Calculated properties

- Sc-Hf-Ga compound ScHfGa6 (space group P4/mmm): r²SCAN density of states within about 0.4 eV of the Fermi energy 0.306 states/eV per atom
- iron cobalt germanide (Fe12CoGe3) (space group Pm-3m), neutral germanium antisite on the iron site (GeFe) (site 1 of 3), 32-atom cell, chemical potentials of the pure elements: r²SCAN (remark: doubtful: it includes the strain energy of another functional's geometry) ΔE_f 0.3 eV
- Pt4PdNi5 (space group P4/mmm): r²SCAN ΔH_f -0.1 eV per atom
- ScGeNbO6 (space group P4_2nm), neutral germanium antisite on the niobium site (GeNb), 36-atom supercell: r2SCAN+D3(BJ)-ATM (remark: doubtful: the moment doesn't fit the electron count, so bands are partly filled on this k-mesh) total spin moment m_s of the cell 0.795 μ_B, largest atomic spin magnetic moment 0.146 μ_B
- PtZn (space group Pmmn): r²SCAN volume per atom 15 Å3/atom; vs measured: PtZn (P4/mmm): volume = 14.40 Å³/atom (diffraction)
- Hf-Mo-Pt compound Hf2MoPt (space group Fm-3m), substitutional zirconium impurity at the hafnium site (ZrHf), with 25% zirconium: GGA-PBEsol density of states within about 0.4 eV of the Fermi energy 0.441 states/eV per atom
- Y-Rh-Au compound Y4Rh2Au (space group R-3m), (10-11) facet, film thickness 4.1 Å: r2SCAN+SOC (remark: doubtful: it includes the strain energy of another functional's geometry) surface energy per unit area 1.1 J m⁻²
- ScIn2GaO6 (space group Cm), neutral O interstitial, 30-atom cell: r²SCAN maximum displacement of a host atom from its unrelaxed position 0.782 Å
- sodium yttrium oxide (space group C2/c), neutral yttrium vacancy defect (VY) (site 1 of 2), 32-atom cell, chemical potentials of the pure elements: r2SCAN+rVV10 ΔE_f 13.9 eV
- hafnium vanadium sulfide (HfVS4) (space group P-3m1), substitutional antimony impurity at the hafnium site (Sb_Hf), substituted fraction x = 1/6: r2SCAN+D3(BJ) density of states within about 0.4 eV of the Fermi energy 0.424 states/eV per atom, DOS spin polarization near E_F 77.58 %, total spin moment m_s of the cell 6.097 μ_B, largest atomic spin magnetic moment 1.309 μ_B
- Sr-Pt-Zn-Ga compound Sr2PtZn3Ga4 (space group P-4m2): GGA-PBEsol density of states within about 0.4 eV of the Fermi energy 0.447 states/eV per atom
- Sr-Mg-Au-Ag compound SrMgAuAg (space group R3m), substitutional hafnium impurity at the strontium site (HfSr), substituted fraction x = 1/13: HSE substitutional energy 2.0 eV
- AlTiTaO6 (space group P42nm), neutral Ta-on-Al antisite, 36-atom cell: r²SCAN mean radial displacement of the defect's first coordination shell (positive outward) 0.043 Å, maximum displacement of a host atom from its unrelaxed position 0.197 Å
- Y8Ge5S (space group I-4): r2SCAN+rVV10 density of states within about 0.4 eV of the Fermi energy 0.650 states/eV per atom
- TiMo3Se7Te (space group P1), substitutional sulfur impurity at the selenium site (SSe) (site 3 of 7), substituted fraction x = 1/14: GFN1-xTB (tight binding) (remark: doubtful: it relaxed to a cell whose proportions differ from the given one's by over 8%) density of states within about 0.4 eV of the Fermi energy 0.484 states/eV per atom
- Ta4Co3 (space group P6/mmm), neutral B interstitial, 28-atom cell: r²SCAN density of states within about 0.4 eV of the Fermi energy 0.840 states/eV per atom
- tantalum tungsten carbide (Ta2W3C5) (space group Cm), substitutional molybdenum impurity at the tungsten site (MoW) (site 2 of 2), substituted fraction x = 1/9: GGA-PBEsol substitutional energy 0.0 eV
- Hf-Co-Al compound HfCoAl5 (space group P4/mmm), neutral aluminum antisite on the hafnium site (AlHf), 28-atom supercell: HSE12s density of states within about 0.4 eV of the Fermi energy 0.291 states/eV per atom
- A15 V3Co, substitutional niobium impurity at the cobalt site (Nb_Co), substituted fraction x = 1/8: vdW-DF3-opt2 density of states within about 0.4 eV of the Fermi energy 1.062 states/eV per atom
- LaIrSbO (space group P4/nmm): r²SCAN ΔH_f -1.9 eV per atom
- magnesium ruthenium oxide (MgRuO4) (space group I4_1/a): GGA-PBEsol (remark: doubtful) volume per atom 10 Å3/atom
- indium tin antimonide (InSnSb) (space group R3m), (11-20) facet, film thickness 6.3 Å: DFT-LDA (remark: doubtful) WF 4.3 eV
- nickel gold selenide (Ni2AuSe3) (space group P-3m1), substitutional platinum impurity at the nickel site (PtNi) (6-fold site), substituted fraction x = 1/12: r2SCAN+rVV10 substitutional energy -0.1 eV
- silver indium hafnium sulfide (AgInHfS3) (space group Cmcm), (110) facet, film thickness 7.0 Å: MS0 (remark: doubtful: it includes the strain energy of another functional's geometry) surface energy per unit area 0.5 J m⁻²